Within GGA-PBEsol, the CsRbAuCl (11-20) surface (R3m, No. 160) (9.6 Å film) is found to have a surface energy of 0.19 J/m2.
Within r2SCAN+D3(BJ), ScSbSe₂Te (Cm, No. 8) is found to have a mean electron effective mass of 0.51 m_e.
A neutral Cs vacancy in Cs2HgClBr3 (Immm) (35-atom cell, from the pure elements) was studied in GGA-PBEsol, where its formation energy equals 4.37 eV.
Beryllium replacing tin in scrutinyite-type SnO₂ (1 in 8) was studied in AM05, where its calculated widest gap near the Fermi level equals 1.013 eV and its calculated gap between filled and empty levels equals 0.184 eV. Experiment gives SnO2 (Pbcn) a band gap of 3.74 eV (film, optical transmission).
the ordered Ta₀.₅Nb₀.₅NiAl₂ (010) surface (Cm, No. 8) (9.4 Å film) was studied in r²SCAN, where its density of states within about 0.2 eV of the Fermi level equals 0.677 states/eV per atom.
Within rSCAN, ordered Mg₀.₅Zn₀.₅S₀.₇₅Se₀.₂₅ (Amm2, No. 38) is found to have a formation energy of -1.26 eV/atom.
the Ag₂Al (010) surface (Cm, No. 8) (5.8 Å film) was studied in r²SCAN, where its surface energy equals 1.00 J/m2.
the ScInTe₂ (10-10) surface (R-3m, No. 166) (10.8 Å film) was studied in GGA-PBEsol, where its density of states within about 0.2 eV of the Fermi level equals 0.355 states/eV per atom.
Within r²SCAN, the Ag₄Cu₃ (001) surface (C2/m, No. 12) (22.6 Å film) is found to have a work function of 4.19 eV.
Within HSE, chlorine replacing oxygen in antiperovskite Rb₃AuO (1 in 7) is found to have a calculated widest gap near the Fermi level of 1.268 eV and a calculated gap between filled and empty levels of 0.000 eV.
Within r²SCAN, arsenic replacing antimony (5-fold site) in La₂Pd₄AgSb₃ (C222, No. 21) (1 in 9) is found to have a density of states within about 0.4 eV of the Fermi level of 0.393 states/eV per atom.
Within LAK, Se substituting for O in a sheet of LaOAt (1 in 8) is found to have an ionization energy of 6.00 eV.
Within TM, the AcOH (110) surface (F-43m, No. 216) (4.1 Å film) is found to have a surface energy of 0.78 J/m2.
Zirconium replacing niobium in PtNb₂Te₆ (C2/m, No. 12) (1 in 10) was studied in HSE (remark: doubtful: it includes the strain energy of another functional's geometry), where its substitution energy equals -1.00 eV.
Within r2SCAN+rVV10, the Co₂AgAl (11-20) surface (P-6m2, No. 187) (4.0 Å film) (remark: doubtful: it includes the strain energy of another functional's geometry) is found to have a surface energy of 1.82 J/m2.
Within r2SCAN+SOC, ScTi₇In₂C₄P₂ (Cm, No. 8) (close pair) (remark: doubtful: it includes the strain energy of another functional's geometry) is found to have an interaction energy of the pair (negative for attraction) of 0.214 eV.
MgSc2Co (P4/mmm) was studied in PET-OMat-S (machine-learned potential), where its formation energy equals -0.23 eV/atom.
Within HSE, oxygen replacing nitrogen in r-BN (1 in 32) (remark: doubtful: it includes the strain energy of another functional's geometry) is found to have a substitution energy of 2.08 eV.
Within r²SCAN, the (11-20) surface of Ta2W3Mo4 (P-3m1) (6.7 Å film) is found to have a surface energy of 3.32 J/m2.
The neutral strontium vacancy (12-fold site) in Sr₃Zn₂Sn₂ (Immm, No. 71) (35-atom cell) was studied in GGA-PBEsol, where its density of states within about 0.4 eV of the Fermi level equals 0.574 states/eV per atom.
ordered RbKAgAs₀.₇₅P₀.₂₅ (Cm, No. 8) was studied in GGA-PBEsol, where its mean electron effective mass equals 0.40 m_e.
Within MS0, BiNiF6 (R-3) is found to have a density of states within about 0.4 eV of the Fermi level of 0.252 states/eV per atom and a largest spin moment on one atom of 1.300 μB.
Within r²SCAN, V substituting for Ti in tetragonal PbTiO3 (P4mm) (25% V) is found to have a net spin moment of the cell of 1 μB.
LaCu₃ (P6₃/mmc, No. 194) was studied in PET-OMat-S (machine-learned potential), where its elastic constant C44 equals 31.35 GPa, its highest zone-centre vibration of the computed cell equals 203.8 cm⁻¹ and its Poisson's ratio (Hill average) equals 0.397.
Within HSE, lead replacing strontium in SrPdF₄ (I4/mcm, No. 140) (1 in 4) is found to have a calculated gap between filled and empty levels of 3.635 eV.
A neutral nitrogen interstitial defect in Zr₃Co₂In₃ (P31m, No. 157) (24-atom cell, from the pure elements) was studied in r2SCAN+rVV10+SOC (remark: doubtful: it includes the strain energy of another functional's geometry), where its formation energy equals -2.01 eV.
Within r²SCAN, Ti substituting for Mn in MnNi2Zn (P4/mmm) (1 in 8) (remark: doubtful: it relaxed to a cell whose proportions differ from the given one's by over 8%) is found to have a density of states within about 0.4 eV of the Fermi level of 0.363 states/eV per atom, a spin polarisation near the Fermi level of -6.02 %, a net spin moment of the cell of 35.8 μB and a largest spin moment on one atom of 3.836 μB.
α-Ti₃C₂Si was studied in GGA-PBEsol, where its density of states within about 0.4 eV of the Fermi level equals 0.297 states/eV per atom.
The neutral aluminum vacancy in AuCu3-type PuAl₃ (32-atom cell, Pu-rich) was studied in PET-OMat-S (machine-learned potential) (remark: not the ground state), where its formation energy equals 1.45 eV.
Y₄AgIn (P4/mmm, No. 123) was studied in DFT-LDA, where its density of states within about 0.2 eV of the Fermi level equals 1.349 states/eV per atom.
Within PBEsol+DMFT, the PtNi₄ (110) surface (I4/m, No. 87) (4.0 Å film) is found to have a largest lasting moment of a d shell in the paramagnet of 0.803 μB, a largest instantaneous moment of a d shell of 1.048 μB and a mass enhancement of the quasiparticles of 3.539.
S substituting for C in TiTaAlC (P-6m2) (1 in 8) was studied in rMS-RPBEl, where its density of states within about 0.4 eV of the Fermi level equals 0.375 states/eV per atom.